Calculated properties

r²SCAN run on trisodium antimonate in I-43m finished: density = 3.982 g/cm³, mean distance to the nearest neighbour = 2.102 Å, lattice constant a = 5.967 Å, mean distance from the O site to its first shell of neighbours = 1.898 Å
PBEsol run on Sn2PO4Cl in Ama2, (001) biaxial strain, ε = -0.8% finished: volume = 17.1 Å³/atom; vs measured: unstrained Sn2PO4Cl (Ama2): volume = 17.37 Å³/atom (diffraction)
MACE-MPA-0 (machine-learned potential) run on NaW2S4 in P2/m finished: bulk modulus = 41 GPa
PBEsol+D4 run on TlAuTe2 in I-4m2, (001) biaxial strain, ε = -2.25% finished: volume = 27.1 Å³/atom
PET-OMat-S (machine-learned potential) run on Tl3In3LuMg in P-4m2, (001) biaxial strain, ε = +1% finished: volume = 26.4 Å³/atom
PBEsol run on bcc strontium finished: bulk modulus = 13 GPa; vs measured: Sr (fcc, Fm-3m): bulk modulus = 11.61 GPa (298 K, annealed)
r²SCAN run on Al5Ni4Pt in P4/mmm finished: formation energy = -0.75 eV/atom
PBE run on Al4As3PO16 in I-4, +3% uniaxial strain along [001] finished: energy relative to the unstrained cell = 1.867 meV/atom, uniaxial stress, positive in tension = 1.323 GPa
PBEsol run on ScKSiO4 in P6_3, cell parameters taken from KAlSiO4 finished: mean electron effective mass = 0.56 m_e
PBE+D3(BJ) run on AgSbF2Br2 in P4mm, (001) biaxial strain, ε = +0.5% finished: lattice constant a = 3.896 Å, lattice constant c = 8.403 Å, density = 5.563 g/cm³, mean distance to the nearest neighbour = 2.484 Å, shortest distance from Sb to its first shell of neighbours = 2.171 Å, longest distance from Sb to its first shell of neighbours = 2.171 Å
PBEsol run on RuCaO2S in P4/mmm (remark: doubtful) finished: net magnetic moment = 0.00 μB/atom
PET-OMat-S (machine-learned potential) run on In3Al2GaP3As3 in Cm, -3% uniaxial strain along [001], other dimensions held finished: energy relative to the unstrained cell = 8.416 meV/atom, uniaxial stress, positive in tension = -3.647 GPa
r²SCAN+rVV10 run on indium(II) telluride in P6_3/mmc finished: lowest optical phonon at the zone centre (negative if imaginary) = 15.94 cm⁻¹
vdW-DF-cx run on MoReS4 in P-6m2 (remark: doubtful: it includes the strain energy of another functional's geometry) finished: formation energy = -0.90 eV/atom
LDA run on CuAu-I ordered InGaAs2 in P-4m2 (remark: doubtful: it includes the strain energy of another functional's geometry) finished: energy relative to the P3m1 structure = -19.58 meV/atom
PBE run on MnCaF4 in I4/mcm, (001) biaxial strain, ε = -1.2% finished: lowest optical phonon at the zone centre (negative if imaginary) = -68.53 cm⁻¹
HSE06@PBE run on BiSbSe3, 2D slab finished: ionization energy = 5.90 eV
SevenNet-l3i5+D3(BJ) (machine-learned potential) run on NbTaMgO6 in P-42_1m, (100) biaxial strain, ε = +1.5% finished: energy relative to the unstrained cell = 4.031 meV/atom, mean in-plane stress, positive in tension = 3.720 GPa
PBEsol run on ordered CdS0.875Se0.125 in P3m1 finished: calculated band gap = 0.67 eV
PBEsol run on WTi in P2_1/m finished: volume = 15.7 Å³/atom
r²SCAN+D3(BJ) run on matlockite-type BaFCl (remark: without LO-TO splitting) finished: highest zone-center phonon frequency = 289 cm-1
PBEsol run on Bi4AsO4I in C2/m, +0.75% uniaxial strain along [100] finished: lattice constant a = 12.97 Å, lattice constant b = 3.896 Å, lattice constant c = 8.093 Å, density = 9.309 g/cm³, mean distance to the nearest neighbour = 2.454 Å, shortest distance from O to its first shell of neighbours = 2.235 Å
PBEsol run on ordered Hf1.5Ti0.5AlC in P-3m1, P-3m1-type order, 0% pairs of dissimilar atoms finished: density of states within about 0.4 eV of the Fermi level = 0.353 states/eV per atom, energy relative to the P3m1 order = 1.316 meV/atom
PBEsol run on ordered Na0.75Li0.25AlO2 in C2, cell parameters taken from LiCu3Al4O8 finished: mean electron effective mass = 0.44 m_e